Formula & Symmetry & System & Method & Remark & Result & experimental value \\
\hline
Hg3Zn3Se2Te4 & Pmm2 & - & hybrid DFT (HSE06) & - & calculated width of the largest electronic gap close to E_F 0.621 eV; calculated energy of the lowest unoccupied state relative to the highest occupied state 0.621 eV & - \\
1T-PdSe2 & - & neutral palladium-on-selenium antisite (Pd(Se)), 27-atom cell, Se-rich & PET-OMAD-S (machine-learned potential) & doubtful: it includes the strain energy of another functional's geometry & E_f 1.72 eV & - \\
Sn2Si6C5Ge3 & Pm & neutral germanium monovacancy (V(Ge)) (site 3 of 3), 32-atom cell & DFT (PBEsol) & - & electronic DOS in a window of about ±0.4 eV centered on the Fermi energy 0.169 states/eV per atom & - \\
Rb2Sb2Al2O7 & P-3m1 & - & DFT (PBEsol) & - & formation enthalpy -2.20 eV atom⁻¹ & - \\
(110) Sc5FeZn4 surface & P4/mmm & 4.6 Å film & PBEsol+DMFT & - & long-time d-shell moment in the paramagnet (maximum over sites) 0.287 Bohr magnetons; highest instantaneous on-site magnetic moment of the d electrons 1.776 Bohr magnetons; QP mass enhancement 1.044 & - \\
Hf9Ti3Ga4N2 & I4mm & - & PET-OMAD-S (machine-learned potential) & - & average volume per atom 16.9 Å³/atom & - \\
(101) Ba3Lu2O6 surface & I4/mmm & 4.2 Å film & MACE-MPA-0+D3(BJ) (machine-learned potential) & - & surface energy 0.92 J m⁻² & - \\
Mg2GeO4 & Pbam & - & DFT (r2SCAN) & - & average volume per atom 9.5 Å³/atom & Mg2GeO4 (Fd-3m): volume = 10.01 Å³/atom (diffraction) \\
CoAuIn & Imma & - & PET-OMat-S (machine-learned potential) & - & average volume per atom 18.8 Å³/atom & - \\
NaPoSeS & F222 & - & DFT (PBEsol) & doubtful: the k-mesh, or the interpolation on it, may be too coarse & unit cell dimension a 8.291 Å; b-axis lattice constant 8.305 Å & - \\
ScSbS3 & P21/m & - & r2SCAN+rVV10 & - & formation enthalpy -1.29 eV atom⁻¹ & - \\
TiMo2NbTe3Se5 & Pm & - & PET-OMat-S (machine-learned potential) & doubtful: it includes the strain energy of another functional's geometry & formation enthalpy -0.62 eV atom⁻¹ & - \\
(11-20) SrCu2Sn surface & R-3m & 4.4 Å film & hybrid DFT (HSE06) & - & calculated energy band gap 0.40 eV & - \\
(11-20) Hf2S3 surface & R-3 & 12.1 Å film & r2SCAN+SOC & doubtful: it includes the strain energy of another functional's geometry & surface energy 0.87 J m⁻² & - \\
Ta2NbCN2 & P3m1 & - & hybrid DFT (HSE06) & - & calculated energy band gap 0.00 eV & - \\
(100) NbRu3 surface & I4/mmm & 7.7 Å film & HSE03 & - & electron work function 4.32 eV & - \\